{"formula": "W3Rh2Pt", "sg": "P4/mmm", "xc": "SevenNet-0 (machine-learned potential)", "volume [Å³ per atom]": 15.3}
{"formula": "AgAlSe2 (silver aluminium selenide)", "sg": "P-4m2", "case": "+2.4% biaxial strain in the (001) plane", "experimental value": "unstrained AgAlSe2 (I-42d): volume = 23.83 Å³/atom (diffraction)", "xc": "PBEsol", "volume [Å³ per atom]": 24.3}
{"formula": "Ru2CuAl", "sg": "Pmmm", "xc": "HSE06", "volume [Å³ per atom]": 12.9}
{"formula": "Pd2AlGaTe8", "sg": "P-1", "xc": "PBEsol", "volume [Å³ per atom]": 24.9}
{"formula": "LaInZnSn", "sg": "Pmmm", "xc": "r2SCAN+SOC", "volume [Å³ per atom]": 25.4}
{"formula": "Ca4TeSIBr", "sg": "P2/m", "xc": "r2SCAN+D3(BJ)-ATM+SOC", "volume [Å³ per atom]": 28.4}
{"formula": "GaAl2As3", "sg": "P3m1", "xc": "GFN1-xTB (tight binding)", "volume [Å³ per atom]": 22.4}
{"formula": "W3As4", "sg": "I4/mmm", "xc": "SevenNet-0 (machine-learned potential)", "remark": "doubtful: it relaxed to a cell whose proportions differ from the given one's by over 8%", "volume [Å³ per atom]": 16.3}